Calculated properties

HSE06@PBE predicts that a two-dimensional (2D) nanosheet of Bi1 Sb1 Se1 Te2 (P2₁/m) (1 layer thick) has a calculated minimum direct band gap of 1.546 eV.
HSE06@PBE gives the (0001) facet of beta-silicon nitride (5.8 Å slab) a calculated minimum direct band gap of 3.676 eV. In the lab, bulk Si3N4 (Fd-3m) shows a band gap of 4.85 eV (powder, soft X-ray emission and absorption).
HSE06 gives the (1 1 0) facet of rock-salt cesium chloride (7.3 Å slab) a calculated minimum direct band gap of 5.104 eV. When bulk CsCl (Pm-3m) is measured, the band gap is 8.3 eV.
PBE+D3(BJ) gives a two-dimensional (2D) nanosheet of rhombohedral bismuth selenide (2-layer stack) a calculated minimum direct band gap of 0.520 eV. In experiments on Bi2Se3 (tetradymite-type layered, R-3m), the optical gap is 0.52 eV (few layers, film, 6 layers, optical absorption).
PBE+D3 predicts that a sheet of Bi2Te3 (R-3m) (3 layers) has a calculated minimum direct band gap of 0.461 eV. As measured, bulk Bi2Te3 (R-3m) has a smallest direct gap of 0.18 eV.
HSE06@PBE predicts that hexagonal rubidium antimonide has a calculated minimum direct band gap of 0.808 eV. Measurements on Rb3Sb (β, Fm-3m) find a band gap of 1.0 eV.
HSE06@PBE gives the (1 1 0) facet of zinc-blende cadmium selenide (6.6 Å slab) a calculated minimum direct band gap of 2.229 eV. In experiments on bulk CdSe (sphalerite, F-43m), the band gap is 1.7 eV (300 K, direct).
PBEsol predicts that WMo₂S₆ (tungsten molybdenum sulfide) (Cm) has a calculated minimum direct band gap of 0.910 eV.
HSE06@PBE gives the (0 0 1) facet of anosovite-type tantalum(V) nitride (15.4 Å slab) a calculated minimum direct band gap of 2.583 eV.
PBE predicts that the (112̄0) facet of BP (boron phosphide) (R3̄m) (8.1 Å slab) has a calculated minimum direct band gap of 0.470 eV. In experiments on BP (F-43m), the smallest direct gap is 4.25 eV (film, photo- and electroreflectance).
LDA gives the (1 0 0) facet of Ge2 Si3 Sn1 (Imm2) (8.0-Å-thick slab passivated with hydrogen) a calculated minimum direct band gap of 0.869 eV.
HSE06@PBE predicts that the (112̄0) facet of As1 Be2 K2 P1 (P6̄m2) (3.8 Å slab) has a calculated minimum direct band gap of 2.216 eV.
PBE+rVV10L predicts that the (1 1 0) facet of InN (indium nitride) (F4̄3m) (8.9 Å slab) has a calculated minimum direct band gap of 0.477 eV. As measured, bulk InN (zincblende, F-43m) has a band gap of 0.61 eV (direct).
PBE+D3(BJ) gives a sheet of Ga2SeS (P-3m1) (2 layers) a calculated minimum direct band gap of 1.869 eV.
LDA gives the (11-20) surface of Sn3Ge (P3m1) (4.5 Å film, hydrogen-capped) a calculated minimum direct band gap of 2.174 eV.
r²SCAN+D3(BJ) predicts that the (110) surface of Ga3P2As (Cmc21) (11.4 Å film) has a calculated minimum direct band gap of 1.969 eV.